Computed values

At the DFT (r2SCAN) level, Ti6Ge (space group P-6m2) shows a formation energy of -0.25 eV atom⁻¹.
According to DFT (r2SCAN), Mg2Ga2O5 (space group Pbam, orthorhombic) has a net magnetization of 0.00 μB/atom.
According to r2SCAN+rVV10, B34O9S28 (space group R3, rhombohedral) has a modulus of elasticity in shear of 38 GPa and a Young's modulus of elasticity of 93 GPa.
At the DFT (r2SCAN) level, Fe2MnAl (space group P4/mmm, tetragonal) shows a largest site-resolved magnetic moment of 3.10 μB, a saturation magnetisation μ_0M_s of 1.86 T, an absolute DOS spin polarization at E_F of 69 % and a lowest energy among non-FM spin configurations, referenced to FM of 20 meV per magnetic atom. In experiments on Fe2MnAl (Fm-3m), the saturation moment per atom is 0.295 μB (spontaneous magnetisation).
According to r2SCAN+rVV10, molybdenum trisulphide (space group P-3m1, trigonal) has a density ρ of 4.29 g/cm3, a ΔE vs. competing phases of 264 meV atom⁻¹, an E_coh of 4.29 eV atom⁻¹ and a total DOS at the Fermi energy of 0.17 per eV per atom.
At the hybrid DFT (HSE06) level, rhombohedral BiFeO3 (space group R3c) shows a calculated smallest valence-to-conduction band separation at the same k-point of 3.57 eV, a density ρ of 8.27 g/cm3 and a ΔE vs. competing phases of 25 meV atom⁻¹. In the lab, it shows a density of 8.31 g/cm³ (polycrystal, pycnometer).
At the DFT (r2SCAN) level, W2SiO6 (space group P-1, triclinic) shows a formation energy of -2.23 eV atom⁻¹.
According to DFT (r2SCAN), Ge2Te (space group Cmcm, orthorhombic) has a formation energy of 0.00 eV atom⁻¹.
According to DFT (r2SCAN), TiNbVIn (space group P4/mmm, tetragonal) has a mean atomic volume of 17.6 Å³ per atom.
According to PBEsol+DMFT at 600 K with U = 6.5 eV, orthorhombic perovskite GdRuO3 (u: 6.5, double counting: following, bands: pbesol, kelvin: 600) has a DMFT magnetic-ion character of the band-edge states (lesser of the two edge values, 0 if there is no gap or a broad band defines it) of 0.00 %.
According to DFT (r2SCAN), MnInSi (space group P4/nmm, tetragonal) has a largest site-resolved magnetic moment of 3.15 μB, a saturation magnetisation μ_0M_s of 0.00 T, an absolute DOS spin polarization at E_F of 0.00 % and a lowest energy among non-FM spin configurations, referenced to FM of -22 meV per magnetic atom.
According to r2SCAN+D4, La2PtBiSb (space group R3m) has a calculated E_g of 0.00 eV.
At the DD-RSH-CAM with spin-orbit coupling level, bismuth(III) oxide (space group I-43d, cubic) shows a calculated DD-RSH-CAM direct–fundamental gap difference E_g,dir − E_g of 0.00 eV.
According to r2SCAN+U with spin-orbit coupling, InCr2W2O3F9 (space group R32, rhombohedral) has a spin canting angle of 5.12 deg and a weak FM moment per magnetic site of 0.288 μB.
According to DFT (r2SCAN), the (110) surface of RbLu(NO3)4 (space group P-421c) has a specific surface energy of 0.09 J m-2.
At the DFT (r2SCAN) level, CoPd2Au6Cd9 (space group C2/m, monoclinic) shows a largest site-resolved magnetic moment of 1.92 μB, a saturation magnetisation μ_0M_s of 0.00 T, an absolute DOS spin polarization at E_F of 0.00 % and a lowest energy among non-FM spin configurations, referenced to FM of -8 meV per magnetic atom.